[hybrid DFT (HSE06)] Cd2Mg4S3Se3 in P3m1: volume = 25.3 A^3/atom
[MACE-MPA-0 (machine-learned potential)] CsPbBr3 in R-3c: volume = 42.6 A^3/atom [measured: CsPbBr3 (Pnma): volume 39.66 Å³/atom (293 K, diffraction)]
[PET-MAD-S 1.6 (machine-learned potential)] CuGe2P3 in Cc: volume = 19.2 A^3/atom
[DFT (PBEsol)] Sr5Se4Te in I4/m: volume = 31.1 A^3/atom